First-principles data

At the r2SCAN level, AgMnOTe (space group P4/nmm) shows a volume of 20 Å³/atom.
According to r2SCAN, Mg3Sc4Se8 (space group C2/m) has a volume of 22 Å³/atom.
According to r2SCAN, HfIr (space group Cmcm) has a volume of 18 Å³/atom.
In experiments on LiV2O5 (Pnma), the volume is 11.66 Å³/atom (diffraction). At the r2SCAN+U level, LiV2O5 (space group Pnma) shows a volume of 12 Å³/atom.
According to r2SCAN+U, Ni2MnRhO6 (space group R3) has a volume of 10 Å³/atom.
At the r2SCAN level, La2Ge3 (space group Immm) shows a volume of 25 Å³/atom.
According to r2SCAN, Ba2Ag4Sn3Bi (space group P-4m2) has a volume of 28 Å³/atom.
According to r2SCAN, CoIrGa2 (space group P4/mmm) has a volume of 13 Å³/atom.